Computed values

* HfTiNbCu (space group P4mm): HSEsol volume 17 A^3/atom
* ordered Mg0.5Zn0.5Se (space group P-4m2, tetragonal), at 3 GPa: r²SCAN volume 23 A^3/atom
* Sr4BiAs (space group Cmcm, orthorhombic): PET-OMAD-S (machine-learned potential) volume 35 A^3/atom
* ZrRhPdPt (space group Pmmm, orthorhombic): HSE06 volume 16 A^3/atom
* BaIn2TeSe3 (space group C2, monoclinic): HSE06 volume 34 A^3/atom
* famatinite Cu3SbS4, +1% uniaxial deformation along [100]: r²SCAN volume 19 A^3/atom [observed: unstrained Cu3SbS4 (I-42m): volume 19.55 Å³/atom (diffraction)]
* Cs2HgSe (space group Fm-3m, cubic): r²SCAN volume 40 A^3/atom
* CoCu7 (space group Fmmm): r²SCAN+rVV10 volume 11 A^3/atom